Calculations on WMo<sub>3</sub>S<sub>8</sub> (P-6m2) with optB88-vdW yield a volume of 18.4 Å³/atom. With r2SCAN+D3(BJ), we obtain for Mo<sub>2</sub>WTaS<sub>8</sub> (Imm2) a volume of 18.2 Å³/atom. Experimentally, unstrained HgS (P3221) has a volume of 23.55 Å³/atom (diffraction). Calculations on cinnabar (mercury sulfide) (P3<sub>2</sub>21) (-0.75% biaxial strain in the (10-10) plane) with PBEsol+D3(BJ) yield a volume of 19.9 Å³/atom. Calculations on CdBaF<sub>4</sub> (R-3m) with GGA-PBEsol yield a volume of 16.1 Å³/atom. With GGA-PBE, we obtain for RuCo2NiSi8 (C2/m) (at 9 GPa) a volume of 12.9 Å³/atom. Calculations on CsLiCrO4 (F-43m) with PET-MAD-S 1.6 (machine-learned potential) yield a volume of 18.9 Å³/atom. Calculations on Al2S3 (R-3c) with LDA yield a volume of 16.9 Å³/atom. Calculations on InPd (Pm-3m) (+1% biaxial strain in the (001) plane) with GGA-PBE yield a volume of 18.2 Å³/atom. With SevenNet-0 (machine-learned potential), we obtain for SnBaO<sub>2</sub> (R3m) a volume of 21.9 Å³/atom. With PW91, we obtain for AgAsO<sub>2</sub> (C2) a volume of 17.5 Å³/atom. Calculations on PbZrBa<sub>2</sub>O<sub>6</sub> (Fm-3m) with r²SCAN yield a volume of 15.3 Å³/atom. With PET-OMat-S (machine-learned potential), we obtain for Zn<sub>3</sub>Ni<sub>3</sub>Ge<sub>2</sub> (Pm) (+1% biaxial strain in the (001) plane) a volume of 13.1 Å³/atom.